Formula & Space group & System & Theory & Remark & Result & measured \\
\hline
NaBi3O4Br2 & Amm2 & (110) surface, 7.8 Å film & hybrid DFT (HSE06) & - & ionisation energy 6.0 eV & - \\
LaScAl2O6 & P4/mmm & - & MACE-MPA-0 (machine-learned potential) & - & mean atomic volume 10 Å^3/atom & - \\
YPt2Ge & Pnma & Al substituting for Ge, 1 in 8 & vdW-DF-cx & doubtful: it includes the strain energy of another functional's geometry & ΔE_sub -0.6 eV & - \\
Mn6Ge2P & P-62m & (10-10) surface, 21.9 Å film & DFT (r2SCAN) & - & specific surface energy 1.7 J/m² & - \\
ordered BiSbSe1.5Te1.5 & - & free-standing 2D crystal & optB86b-vdW & - & electron affinity (EA) 5.1 eV & - \\
K2NaCdF6 (100) surface & No. 87 & 9.0 Å thin film & HISS & - & work function Φ 9.4 eV & - \\
ordered AgAlS0.5Se1.5 (100) surface & No. 5 & 10.8 Å thin film & DFT (r2SCAN) & - & calculated Eg^dir 2.103 eV & - \\
SrPd4Si2 & P42/mnm & (001) surface, 9.4 Å film & hybrid DFT (HSE06) & - & calculated VBM–CBM gap 0.0 eV & - \\
La3ZnO6 & No. 36 & gallium replacing zinc, 1 of 4 replaced & PET-OMAD-S (machine-learned potential) & - & ΔE_sub -3.8 eV & - \\
Na2LiPSe4 (100) surface & No. 82 & 10.7 Å thin film & DFT (r2SCAN) & - & specific surface energy 0.2 J/m² & - \\
TaMoSe4 & No. 51 & free-standing 2D crystal, 4-layer slab & vdW-DF2 & - & work function Φ 5.9 eV & - \\
TaV3Fe4P4 & Pm & - & MS1 & doubtful: it includes the strain energy of another functional's geometry & enthalpy of mixing ΔH_mix from the Pnma end members VFeP and TaFeP 4.545 meV/atom & - \\
MgGa2GeO6 (010) surface & No. 15 & 10.4 Å thin film & DFT (LDA) & doubtful: it includes the strain energy of another functional's geometry & specific surface energy 1.4 J/m² & - \\
PbZrO3 & No. 74 & neutral native oxygen interstitial, 30-site supercell, all Δμ = 0 relative to the elemental phases & r²SCAN+rVV10 & - & formation energy 2.7 eV & - \\
UPdIn & No. 189 & - & hybrid DFT (HSE06) & - & calculated VBM–CBM gap 0.0 eV & band gap = 0 eV (a metal, no gap) \\
A15 Mo3Ge & No. 223 & niobium replacing germanium, 1 of 8 replaced & DFT-PBEsol & - & ΔE_sub 1.4 eV & - \\
IrPd5 & No. 187 & - & DFT (LDA) & - & density of electronic states g(E) within roughly 0.2 eV on either side of the Fermi level 1.975 states/eV per atom & - \\
ordered PuOI0.5Cl0.5 & No. 99 & - & hybrid DFT (HSE06) & - & net magnetic moment μ 1.7 Bohr magnetons per atom & - \\
delta-WC & - & lutetium replacing tungsten, 1 of 18 replaced & DFT-PBEsol & - & ΔE_sub 2.9 eV & - \\
AgBS2 (001) surface & No. 15 & 4.6 Å thin film & DFT (r2SCAN) & - & ⟨dNN⟩ 1.925 Å; extent of the slab's atomic coordinates along the surface normal 3.744 Å; min. internuclear distance 1.730 Å & - \\
zinkosite (ZnSO4) & - & arsenic replacing oxygen (site 2 of 3), dopant: As, 6.25% & DFT (r2SCAN) & - & total magnetic moment per cell 1 Bohr magnetons; largest on-site spin moment 0.414 Bohr magnetons & - \\
Ti2Ag (100) surface & No. 139 & 4.4 Å thin film & BEEF-vdW & - & density of electronic states g(E) within roughly 0.2 eV on either side of the Fermi level 1.752 states/eV per atom & - \\
La4AuAg2Ga (11-20) surface & No. 166 & 7.9 Å thin film & DFT (r2SCAN) & - & specific surface energy 0.8 J/m² & - \\
ordered CuAlTe0.25Se0.75S & No. 1 & - & DFT (r2SCAN) & - & enthalpy of mixing ΔH_mix from the P-4 end members CuAlSeS and CuAlTeS 5.045 meV/atom & - \\